DFT results

Calculations on CuGaSnSe4 [I-4] with r2SCAN+rVV10 yield a heat of formation of -0.5 eV per atom.
Calculations on UPt₂ [I4/mmm, no. 139] with DFT-r2SCAN yield a net spin moment of 0.0 μB/atom.
With DFT-r2SCAN, we obtain for U2WOs2 [Cmcm] a bulk modulus K of 187 GPa.
Calculations on InSb-I with r2SCAN+rVV10 yield a volume of 35 Å³ per atom. Measurements on InSb (F-43m) find a volume of 33.85 Å³/atom (diffraction).
Calculations on NaCl-type CsH with r2SCAN+rVV10 yield a heat of formation of -0.3 eV per atom. When it is measured, the formation enthalpy is -11.92 kcal/mol (298 K, reaction calorimetry with HCl).
Calculations on Na₂LiPt₃ [R3̄m, no. 166] with DFT-PBE yield a volume of 18 Å³ per atom.
With DFT-HSE06, we obtain for AuCl [I41/amd] a calculated Eg of 2.3 eV.
With DFT-r2SCAN, we obtain for NaCaPt₂Cd [Pmmm, no. 47] a volumetric mass density of 8.70 g/cm³, an energy of cohesion of 3.74 eV per atom and a N(EF) of 0.28 per eV per atom.
With DFT-r2SCAN, we obtain for InBi [P4/nmm, no. 129] an elastic shear modulus of 14 GPa and a Young's modulus (Y) of 35 GPa.
With DFT-r2SCAN, we obtain for Cs₂HgSbI₆ [Fm3̄m, no. 225] a calculated Eg of 0.0 eV.
Calculations on SbB2O4F [P1] with r2SCANh yield a calculated Eg^dir of 5.30 eV, a bandgap calculated with spin–orbit coupling (SOC) of 4.76 eV, a volumetric mass density of 4.76 g/cm³ and an energy above the lowest-energy combination of other phases of 91 meV/atom.
With DFT-PBE, we obtain for YInO2 [P63mc] (no spin) a heat of formation of -2.3 eV per atom.
Calculations on KAcTc₂O₆ [P4/mmm, no. 123] with r2SCAN+rVV10 yield a volume of 13 Å³ per atom.
With r2SCAN+U, we obtain for V2SiO4 [Fd-3m] a volume of 10 Å³ per atom.
With DFT-r2SCAN, we obtain for CrMoN2 [R3m] a volume of 10 Å³ per atom.
Calculations on orthorhombic Sb2Se3 [Pnma] with r2SCAN+rVV10 yield a volume of 28 Å³ per atom. As measured, it has a volume of 27.09 Å³/atom (diffraction).
With DFT-r2SCAN, we obtain for Sc2Zr2NS3 [R3m] a volumetric mass density of 4.91 g/cm³, an energy above the lowest-energy combination of other phases of 67 meV/atom, an energy of cohesion of 6.09 eV per atom and a N(EF) of 0.57 per eV per atom.
With DFT-r2SCAN, we obtain for quaternary Heusler TaFeCoAl a volume of 13 Å³ per atom.
With r2SCAN+rVV10, we obtain for KTl₂VO₄ [P1̄, no. 2] a heat of formation of -1.9 eV per atom.
With DFT-HSE06, we obtain for KNbF6 [P42/mcm] a calculated Eg^dir of 7.60 eV.
Calculations on AcPaO₄ [P4/mmm, no. 123] with DFT-r2SCAN yield a calculated Eg of 2.4 eV.
Calculations on CuTa3S6 [Cm] with DFT-r2SCAN yield a volume of 18 Å³ per atom.
With DFT-HSE06, we obtain for ordered LuGa₀.₅Al₀.₅O₃ [P31m, no. 157] a calculated Eg^dir of 4.89 eV, a volumetric mass density of 7.80 g/cm³ and an energy above the lowest-energy combination of other phases of 46 meV/atom.
Calculations on EuIrSi [Pnma, no. 62] with DFT-r2SCAN yield a heat of formation of -0.8 eV per atom.